First-principles data

Q: What does rev-vdW-DF2 give for rhombohedral SbSI (antimony sulfide iodide) (space group R3̄m, no. 166)?
A: The cell volume per atom is 30.9 Å3/atom.
Measurements on SbSI (Pnma) find a volume of 29.49 Å³/atom (diffraction).

Q: What does r²SCAN+rVV10 give for W3TeSe5 (space group Cmc21)?
A: The cell volume per atom is 21.6 Å3/atom.

Task: estimate the r2SCAN meta-GGA result for NpMnB4 (space group Pbam).
Answer: cell volume per atom 9.9 Å3/atom

Q: What does r²SCAN+rVV10 give for Bi25O24Cl27 (space group Cmmm) (no spin)?
A: The cell volume per atom is 20.1 Å3/atom.

Task: estimate the r²SCAN+U result for triclinic FeThI₅Br (space group P1̄, no. 2).
Answer: cell volume per atom 46.9 Å3/atom

Q: What does r²SCAN+U give for MnFeF5·2H2O (space group Imma)?
A: The cell volume per atom is 10.6 Å3/atom.
In the lab, it shows a volume of 10.21 Å³/atom (diffraction).

Q: What does r2SCAN meta-GGA give for monoclinic Mn₂Fe₄AlS₈ (manganese iron aluminum sulfide) (space group C2, no. 5)?
A: The cell volume per atom is 20.4 Å3/atom.

Q: What does r2SCAN meta-GGA give for Mn2SbN3 (space group Cmc21)?
A: The cell volume per atom is 13.6 Å3/atom.